Calculated properties

Crystal  Symmetry  Case  Theory  Remark  Result  experiment
Mg4Sb2S  I4/mmm  -  PBEsol  -  volume 24 Å³ per atom  -
Ga4AlN2As3  R3m  -  r2SCAN  -  N(E) within ~0.2 eV of EF 0.063 states/eV per atom  -
Cu3NiTe4  P-43m  -  HSE06  -  formation energy 0.0 eV atom⁻¹  -
Y2PdMn3Ga4  P-4m2  -  r²SCAN+rVV10  -  net spin moment 1.1 μB per atom  -
Fe2PdPtTe8  C2/m  (001) biaxial strain, ε = +1%  PET-OMat-S (machine-learned potential)  -  volume 25 Å³ per atom  -
Sc2Pd3ZnSi4  P-4m2  keeping the Y2Pd3ZnSi4 lattice  MACE-MPA-0 (machine-learned potential)  -  single-crystal elastic constant C44 19.88 GPa; ν_VRH 0.407; polycrystalline P-wave velocity 4.593 km/s; vt (polycrystal) 1.815 km/s; ΘD (elastic) 236.3 K  -
Sr2Cu3O5  Immm  (001) biaxial strain, ε = -1.5%  r2SCAN  -  largest O–ligand distance in the first coordination shell 2.157 angstrom; strain component in the direction normal to (001) 1.371 %  -
LiO2I  P4_2/ncm  -  RS-DDH  -  computed minimum direct energy gap 2.289 eV  -
Al3Ni4  I4/mmm  -  OFR2  doubtful: it includes the strain energy of another functional's geometry  formation energy -0.4 eV atom⁻¹  -
C5H8Cl8V2O5  P2_1/c  -  r²SCAN+D3(BJ)  -  bulk elastic modulus 10 GPa  -
RuPd4IrSi3  Amm2  -  r2SCAN  -  ΘD (elastic) 338.8 K  -
SnHfS3Te  P3m1  keeping the SnPtS3Te lattice  r²SCAN-L  -  N(E) within ~0.2 eV of EF 0.249 states/eV per atom  -
MgPbSn2Te4  P2/m  -  HSE06  -  computed band gap 0.3 eV  -
TiNbMo2O6  R3  under 10 GPa  PBEsol  doubtful  volume 10 Å³ per atom  -
Ga2TeSe  P3m1  -  HSE06+D3  -  single-crystal elastic constant C33 20.87 GPa; single-crystal elastic constant C44 5.93 GPa; ν_VRH 0.234  -
CaMgS2  Pmmn  -  PBEsol  -  CBM effective mass 0.53 m0  -
B3N  Cmmm  -  LDA  -  computed band gap 0.0 eV  -
PtNi3  I4/mmm  spins alternating (100) planes  r2SCAN  -  mass density 13.06 g/cm³; mean NN distance 2.551 angstrom  -
CdSc2Zr  P4/mmm  -  rSCAN  -  N(E) within ~0.2 eV of EF 0.941 states/eV per atom  -
USiS  P4/nmm  -  PBEsol  -  net spin moment 0.6 μB per atom  -
RuIr8  I4/mmm  +1.5% uniaxial strain along [100]  r2SCAN  -  N(E) within ~0.2 eV of EF 0.824 states/eV per atom; strain energy per atom 5.751 meV atom⁻¹; uniaxial tensile stress (negative in compression) 8.477 GPa  -
SrLaRu2Ge2  P4mm  shear strain of +6.75% between the [100] and [001] directions  HISS  -  computed band gap 0.0 eV  -
Ti5IrGa2  I4/mmm  -  r2SCAN  -  single-crystal elastic constant C33 187.7 GPa; single-crystal elastic constant C44 94.16 GPa; ν_VRH 0.300; polycrystalline P-wave velocity 5.634 km/s; vt (polycrystal) 3.010 km/s; ΘD (elastic) 401.7 K  -
PbSn2ZnS4  P2/m  -  r2SCAN  -  volume 23 Å³ per atom  -
NbCo4Ge3  I4/mmm  -  HSE06  doubtful: it relaxed to a cell whose proportions differ from the given one's by over 8%  net spin moment 0.6 μB per atom  -
HfTi2O6  C2/m  -  PBEsol+DMFT  -  largest long-lived d-shell local moment in the paramagnetic state 0.000 μB; instantaneous d-shell moment (maximum over sites) 1.167 μB  -
yttrium tantalate  P2_1  -  r2SCAN  -  CBM effective mass 1.43 m0  -
SnSi3O6  R3  R3 order with 54% unlike pairs  MACE-MPA-0 (machine-learned potential)  doubtful: it includes the strain energy of another functional's geometry  relative energy taking the R3 atomic ordering with 46% unlike-species pairs as zero -493.0 meV atom⁻¹  -
ordered In0.5Ga1.5O3  Cm  -  PBEsol  -  formation energy -1.8 eV atom⁻¹  -
TiRuSi  Pnma  -1% [010] uniaxial strain  HSE06  -  volume 14 Å³ per atom  unstrained TiRuSi (Ima2): volume = 14.16 Å³/atom (diffraction)
BaAg2SiS3Se  Cmc2_1  -  PBEsol  -  volume 23 Å³ per atom  -
Nb3Ru5Co4  Pmmm  -  r²SCAN+rVV10  -  N(E) within ~0.4 eV of EF 0.971 states/eV per atom  -